Simulation summary

r2SCAN+rVV10 predicts that CsMo3Se3 (P63/m) has an E_f of -0.86 eV/atom. r²SCAN predicts that Tc5FeRh2 intermetallic (Amm2, #38) has a magnetic moment per atom of 0.00 μ_B/atom. r2SCAN+rVV10 predicts that the (10-17) facet of ScSBr (R3m, #160) (remark: may be polar) has a surface formation energy of 0.53 J m⁻². PBEsol gives the (10-10) facet of LaCo2Al9 intermetallic (P6/mmm, #191) (nonmagnetic calculation) a work function Φ of 3.92 eV. r2SCAN+rVV10 predicts that CsSc6Te6Se3 (P-31m, #162) has a weighted surface energy of the Wulff shape of 0.34 J m⁻², a Wulff area fraction of the main facet family of 47 %, a flatness of the equilibrium crystal shape of 2.27, an elongation of the equilibrium crystal habit of 1, a Wadell sphericity of the Wulff polyhedron of 0.81 and a formation energy of a 5 nm nanoparticle of -1.479 eV/atom. r²SCAN gives yttrium copper gold silicide (Y4CuAu3Si4) (P63/mmc, #194) a magnetic moment per atom of 0.00 μ_B/atom. r²SCAN predicts that TaNi2Os (Cmcm) has an E_f of -0.27 eV/atom. r2SCAN+rVV10 gives yttrium silver telluride (YAg3Te3) (R-3, #148) an E_f of -0.64 eV/atom. r²SCAN gives orthorhombic perovskite ScAlO3 a magnetic moment per atom of 0.00 μ_B/atom. r²SCAN gives Li6SrHf2Zr2N8 (R-3m) a theoretical density of 6.25 g/cm^3, an E_compound − E_competing phases of 6 meV atom⁻¹ and a cohesion energy of 5.26 eV/atom. r2SCAN+rVV10 predicts that RhIn13Bi13 intermetallic (R3, #146) has an average volume per atom of 36.3 Å^3/atom. Experiment gives V3Au (Pm-3m) a volume of 15.57 Å³/atom (diffraction). r²SCAN predicts that V3Au (P4/nmm) has an average volume per atom of 14.6 Å^3/atom. r2SCAN+rVV10 predicts that ZnInPS (R3m, #160) has an average volume per atom of 22.7 Å^3/atom. r²SCAN predicts that the (10-13) facet of thallium bismuth sulfide (TlBiS2) (P63/mmc, #194) has a surface formation energy of 0.26 J m⁻². HSE06 predicts that Y2Bi12InIrO24 (R-3, #148) has a calculated VBM–CBM gap of 2.08 eV. r²SCAN predicts that zinc beryllium sulfide (ZnBeS2) (Pmn21, #31) has a rigidity modulus of 49 GPa and a Young's modulus of elasticity of 124 GPa.